Simulation summary

HSE06@PBE run on cubic BN, (110) surface, 6.4 Å thin film finished: calculated lowest direct band-gap energy E_dir = 4.084 eV [observed: BN (hexagonal (h-BN), P63/mmc): smallest direct gap 6.45 eV (film, doped, 300 K, photocurrent excitation spectroscopy)]
HSE06 run on Ge3SSeTe (P3m1), (11-20) surface, 9.9 Å film finished: calculated lowest direct band-gap energy E_dir = 0.938 eV